tetragonal BaCoS2 (P4/nmm): theory against experiment

Lattice constant a: measured: 4.568 Å (diffraction) | calculated: r2SCAN 4.477 Å
Volume: measured: 23.32 Å³/atom (diffraction) | calculated: PET-OMat-S (machine-learned potential) 21.83 Å³/atom; r²SCAN+rVV10 22.08 Å³/atom; PBEsol 20.13 Å³/atom; r2SCAN 22.48 Å³/atom
Lattice constant c: measured: 8.942 Å (diffraction) | calculated: r2SCAN 8.975 Å